First-principles data

When GdKSeTe (space group R3m) is calculated with MACE-MPA-0+D3(BJ) (machine-learned potential), the VRH shear modulus G is 21.07 GPa, the polycrystalline Young's modulus (Hill) is 51.85 GPa, the second-order elastic constant C11 is 66.95 GPa, the second-order elastic constant C12 is 15.45 GPa, the second-order elastic constant C13 is 18.89 GPa and the second-order elastic constant C33 is 49.62 GPa.

We ran WC on Cs3Cl2Br (space group Immm) and found that its VRH shear modulus G is 6.69 GPa and its polycrystalline Young's modulus (Hill) is 17.29 GPa.

We ran r2SCAN on rock-salt baria and found that its VRH shear modulus G is 39.68 GPa, its polycrystalline Young's modulus (Hill) is 101.2 GPa, its second-order elastic constant C11 is 137.1 GPa, its second-order elastic constant C12 is 43.89 GPa and its second-order elastic constant C44 is 35.63 GPa. As measured, it has a shear modulus of 36 GPa (cubic, single crystal, 298 K, Hill average from single-crystal moduli), a C11 of 125.7 GPa (single crystal, 293 K, ultrasonic), a C12 of 50 GPa (experimental value quoted from Madelung's handbook) and a C44 of 34.4 GPa (rocksalt).

We ran PET-OMat-S (machine-learned potential) on Ni4InGaZn2 intermetallic (space group Pmmm) and found that its VRH shear modulus G is 36.08 GPa and its polycrystalline Young's modulus (Hill) is 99.57 GPa.